Calculations on CdZn7O8 (space group Cm) with DFT (r2SCAN) yield a calculated energy gap of 1.00 eV.
Calculations on cubic TiO₂ (space group Fd3̄m, cubic) with DFT (r2SCAN) yield a calculated energy gap of 3.79 eV. Measurements on TiO2 (phase not stated) find a band gap of 3.0 eV (bulk).
With r²SCAN+rVV10, we obtain for alpha-Ti (space group P6₃/mmc, hexagonal) a calculated energy gap of 0.00 eV. In experiments on it, the band gap is 0 eV (a metal, no gap).
With hybrid DFT (HSE06), we obtain for olivine-type Ca₂GeS₄ a calculated energy gap of 3.73 eV.
Calculations on TaReSi (space group Ima2) with DFT (r2SCAN) yield a calculated energy gap of 0.00 eV. When it is measured, the band gap is 0 eV (a metal, no gap).
Calculations on cubic Cs₂PbBr₆ (space group Fm3̄m, cubic) with hybrid DFT (HSE06) yield a calculated energy gap of 1.12 eV.
Calculations on monoclinic Ag₂PbHgSe₃S (space group Cm, monoclinic) with r²SCAN+rVV10 yield a calculated energy gap of 0.00 eV.
With DFT (r2SCAN), we obtain for NbPd6Zn (space group P4/mmm) a calculated energy gap of 0.00 eV.